{"compound": "InAl2P3", "space_group": "P3m1", "method": "GW (G₀W₀@PBE)", "computed electronic band gap [eV]": 1.94}
{"compound": "zinc blende InSb", "space_group": "F-43m", "method": "r²SCAN", "remark": "without LO-TO splitting", "highest-frequency Γ mode without LO–TO splitting [cm^-1]": 174, "experiment": "highest zone-centre phonon = 179.6 cm⁻¹ (zincblende, 300 K, polarized micro-Raman)"}
{"compound": "AlBiO3", "space_group": "R32", "method": "rSCAN", "computed minimum direct energy gap [eV]": 1.561}
{"compound": "Mn5FeGe2", "space_group": "Amm2", "system": "+1.5% shear strain between [100] and [010]", "method": "LDA", "net spin moment [Bohr magnetons per atom]": 1.17}